Calculated properties

Within PBEsol+DMFT, FeCN2 in P-6m2 is found to have a largest lasting moment of a d shell in the paramagnet of 3.692 μB and a largest instantaneous moment of a d shell of 3.740 μB.
In experiments on unstrained LiBeP (P4/nmm), the volume is 13.15 Å³/atom (diffraction). tetragonal lithium beryllium phosphide LiBeP in P4/nmm, no. 129 (+0.75% uniaxial strain along [001]) was studied in PET-OMAD-S (machine-learned potential), where its volume equals 12.8 Å³/atom.
Within GGA-PBEsol, monoclinic palladium platinum telluride PdPt3Te4 in C2/m, no. 12 is found to have a bulk modulus of 132 GPa.
Within DD-RSH-CAM, monoclinic Tl2Ga3P3S3 in Pm, no. 6 (on the lattice of Tl2In3P3S3) is found to have a theoretical smallest direct gap of 1.077 eV.